TaAsBr (R3m), nanosheet, 2 layers
functional: PBE+D3(BJ)
remark: doubtful
electron work function: 3.86 eV

breithauptite (nickel antimonide) (P6_3/mmc), (11-20) face, 5.9 Å film
functional: r2SCAN+rVV10
electron work function: 4.68 eV

Janus PtSSe (P3m1), nanosheet, 3 layers
functional: DFT-LDA
remark: doubtful
electron work function: 5.78 eV

rock-salt yttrium antimonide, (001) face, 12.2 Å film
functional: DFT (PBEsol)
electron work function: 4.19 eV

ScVSi2 (Pmc21), (010) surface, 5.0 Å film
functional: DFT (PBEsol)
electron work function: 3.78 eV

TaPbS2 (P6_3/mmc), (11-20) face, 6.8 Å film
functional: DFT (PBEsol)
electron work function: 4.06 eV

Td-tungsten telluride, nanosheet, 1 layer
functional: vdW-DF2
electron work function: 4.60 eV
experiment: WTe2 (Pmn21): work function 4.9 eV ((001) face, laser ARPES)

B2 rhodium aluminide (Pm-3m), (110) face, 10.6 Å film
functional: DFT-LDA
electron work function: 4.91 eV

β-PdZn (P4/mmm), (101) face, 17.7 Å film
functional: DFT (PBE)
electron work function: 4.66 eV

face-centered cubic cobalt, (001) face, 8.8 Å film
functional: DFT (PBE)
electron work function: 4.64 eV
experiment: Co (fcc, Fm-3m): work function 5 eV

AuAg, (11-20) film, about 7 Å thick, with Pt for the outermost Ag
functional: DFT (PBE)
remark: doubtful
electron work function: 5.15 eV

HfZr2N3 (I4/mmm), (001) surface, 6.9 Å film
functional: DFT (PBE)
electron work function: 2.12 eV